LuCuAs2 (P4/nmm): calculated and measured properties

### Debye temperature
| source | value | notes |
|---|---|---|
| measured | 215 K | polycrystal, calorimetric, heat-pulse calorimetry |
| r2SCAN | 295 K | calculated |